Calculated properties

With LDA, we obtain for TiMo7 in Cmmm, #65 (-2% isotropic strain within the (100) plane) an average DOS within approximately ±0.2 eV of the Fermi level of 0.705 states/eV per atom. Calculations on Rh2CoRuAl4 in R-3m with r2SCAN yield an average DOS within approximately ±0.2 eV of the Fermi level of 0.173 states/eV per atom. Calculations on ordered Hf1.5Ti0.5Ir3 in Amm2, #38 with SG4 yield an average DOS within approximately ±0.2 eV of the Fermi level of 0.818 states/eV per atom. With PBEsol, we obtain for Ta2Mo5 in R-3m, #166 (+2% isotropic strain within the (10-10) plane) an average DOS within approximately ±0.2 eV of the Fermi level of 0.476 states/eV per atom, an energy relative to the unstrained structure of 15.40 meV atom⁻¹ and an average in-plane normal stress (+ tensile, − compressive) of 7.827 GPa. With rSCAN, we obtain for Heusler ZrCo2Sn in Fm-3m an average DOS within approximately ±0.2 eV of the Fermi level of 0.195 states/eV per atom, a ⟨vF⟩ of 5.254 10⁵ m/s, a spin polarisation near the Fermi level of 98.60 % and a highest spin moment of any atom of 1.202 Bohr magnetons. With r2SCAN, we obtain for RbTiBr3 in P63/mmc (-0.8% biaxial strain in the (11-20) plane) an average DOS within approximately ±0.2 eV of the Fermi level of 0.491 states/eV per atom. Calculations on Sc4Ir3 in R-3m, #166 (under uniaxial strain of +0.5% in the [11-20] direction) with HSE06 yield an average DOS within approximately ±0.2 eV of the Fermi level of 0.549 states/eV per atom, an energy relative to the unstrained structure of 0.179 meV atom⁻¹ and a tension-positive uniaxial stress of 0.585 GPa. With LDA, we obtain for Mn2Fe3Pt2Ni3 in P4/mmm (remark: doubtful) an average DOS within approximately ±0.2 eV of the Fermi level of 1.145 states/eV per atom, a spin polarisation near the Fermi level of 7.23 % and a highest spin moment of any atom of 2.711 Bohr magnetons. With PBEsol, we obtain for Hf2IrSi2 in C2/m, #12 an average DOS within approximately ±0.2 eV of the Fermi level of 0.473 states/eV per atom. Calculations on CrSn2 in P6_222, #180 (under biaxial strain of +1.5% in the (0001) plane, other dimensions fixed) with v2-sregTM yield an average DOS within approximately ±0.2 eV of the Fermi level of 0.648 states/eV per atom, a spin polarisation near the Fermi level of 2.38 % and a highest spin moment of any atom of 3.012 Bohr magnetons. With r2SCAN, we obtain for CaCoPt2Ga4 in R-3m, #166 an average DOS within approximately ±0.2 eV of the Fermi level of 0.354 states/eV per atom, a spin polarisation near the Fermi level of -12.18 % and a highest spin moment of any atom of 1.331 Bohr magnetons. Calculations on Zr4SiN5 in R-3m, #166 with PBEsol (remark: doubtful) yield an average DOS within approximately ±0.2 eV of the Fermi level of 0.363 states/eV per atom. Calculations on AuAg in R-3m, #166 with WC yield an average DOS within approximately ±0.2 eV of the Fermi level of 0.272 states/eV per atom and a ⟨vF⟩ of 13.44 10⁵ m/s. With LDA, we obtain for TiNbW2C3 in Cm an average DOS within approximately ±0.2 eV of the Fermi level of 0.298 states/eV per atom. Calculations on MgSc3Rh3Zn2 in Amm2, #38 with WC yield an average DOS within approximately ±0.2 eV of the Fermi level of 0.619 states/eV per atom. With r²SCAN+rVV10, we obtain for GePoTe in P21/m (remark: doubtful) an average DOS within approximately ±0.2 eV of the Fermi level of 0.334 states/eV per atom. Calculations on Cu3Ag2Sn in Amm2 (+2.4% uniaxial strain along [100]) with r2SCAN yield an average DOS within approximately ±0.2 eV of the Fermi level of 0.282 states/eV per atom, an energy relative to the unstrained structure of 1.604 meV atom⁻¹ and a tension-positive uniaxial stress of 1.132 GPa. Calculations on Hf2NbIn in Cmcm, #63 with PBEsol yield an average DOS within approximately ±0.2 eV of the Fermi level of 0.886 states/eV per atom, a Hill shear modulus of 49.38 GPa, a VRH Young's modulus of 131.0 GPa, a Hill-averaged Poisson ratio of 0.326, an isotropic aggregate VP of 4.044 km s⁻¹ and a speed of sound (shear waves, polycrystal) of 2.054 km s⁻¹. With rev-vdW-DF2, we obtain for 1T-MoS2 in P-3m1, #164 (at p = 1 GPa) an average DOS within approximately ±0.2 eV of the Fermi level of 0.436 states/eV per atom and a ⟨vF⟩ of 3.849 10⁵ m/s. Calculations on BeAg2SnSe4 in I-42m (-1% biaxial strain in the (001) plane) with LDA yield an average DOS within approximately ±0.2 eV of the Fermi level of 0.120 states/eV per atom. Calculations on HfPdSb in P-62m, #189 (+0.5% isotropic strain within the (0001) plane) with rMS-RPBEl yield an average DOS within approximately ±0.2 eV of the Fermi level of 0.729 states/eV per atom, an energy relative to the unstrained structure of 0.371 meV atom⁻¹ and an average in-plane normal stress (+ tensile, − compressive) of 0.723 GPa. With PBEsol, we obtain for SrCu2O3 in Cmmm, #65 an average DOS within approximately ±0.2 eV of the Fermi level of 0.319 states/eV per atom. With PBEsol, we obtain for Sr3Hg2Sn2 in Immm, #71 (cell parameters taken from Sr3Zn2Sn2) an average DOS within approximately ±0.2 eV of the Fermi level of 0.495 states/eV per atom. With r2SCAN, we obtain for LaLuNi4Ga2 in P-6m2, #187 an average DOS within approximately ±0.2 eV of the Fermi level of 0.559 states/eV per atom, a Hill shear modulus of 36.92 GPa, a VRH Young's modulus of 98.33 GPa, an elastic stiffness coefficient c11 of 191.1 GPa, an elastic stiffness coefficient c12 of 91.79 GPa and an elastic stiffness coefficient c13 of 57.06 GPa. With r²SCAN+SOC, we obtain for UNi4Zn in F-43m, #216 (+0.8% isotropic strain within the (001) plane) an average DOS within approximately ±0.2 eV of the Fermi level of 1.225 states/eV per atom, an energy relative to the unstrained structure of 1.242 meV atom⁻¹ and an average in-plane normal stress (+ tensile, − compressive) of 1.817 GPa. With vdW-DF, we obtain for LaNiRuSi2 in P4/nmm, #129 an average DOS within approximately ±0.2 eV of the Fermi level of 0.533 states/eV per atom. With OFR2, we obtain for TaCo2Al in Fm-3m (-1% biaxial strain in the (110) plane) an average DOS within approximately ±0.2 eV of the Fermi level of 0.227 states/eV per atom, a ⟨vF⟩ of 4.358 10⁵ m/s, a spin polarisation near the Fermi level of 99.85 %, a highest spin moment of any atom of 1.042 Bohr magnetons, an energy relative to the unstrained structure of 3.858 meV atom⁻¹ and an average in-plane normal stress (+ tensile, − compressive) of -4.555 GPa. In the lab, unstrained TaCo2Al (Fm-3m) shows an ordered moment of 0.75 μB (for Co). Calculations on Ta2Al in I4/mmm, #139 with LDA yield an average DOS within approximately ±0.2 eV of the Fermi level of 0.984 states/eV per atom and a ⟨vF⟩ of 2.970 10⁵ m/s. With r2SCAN, we obtain for ordered Si2.5Ge1.5C in R3m, #160 ([11-20], [1-100] shear strain component = +6.75%) an average DOS within approximately ±0.2 eV of the Fermi level of 0.128 states/eV per atom, an energy relative to the unstrained structure of 13.16 meV atom⁻¹ and a τ of 3.799 GPa. With rev-vdW-DF2, we obtain for ZrWS3Se in Pm (+1.5% uniaxial strain along [001]) an average DOS within approximately ±0.2 eV of the Fermi level of 0.546 states/eV per atom, an energy relative to the unstrained structure of 1.901 meV atom⁻¹ and a tension-positive uniaxial stress of 2.041 GPa. Calculations on ordered Hf0.5Ti0.5NbSi2 in Pmmm, #47 with HSE06 yield an average DOS within approximately ±0.2 eV of the Fermi level of 0.360 states/eV per atom. Calculations on TaRh in P4/mmm with WC yield an average DOS within approximately ±0.2 eV of the Fermi level of 0.732 states/eV per atom and a ⟨vF⟩ of 6.411 10⁵ m/s.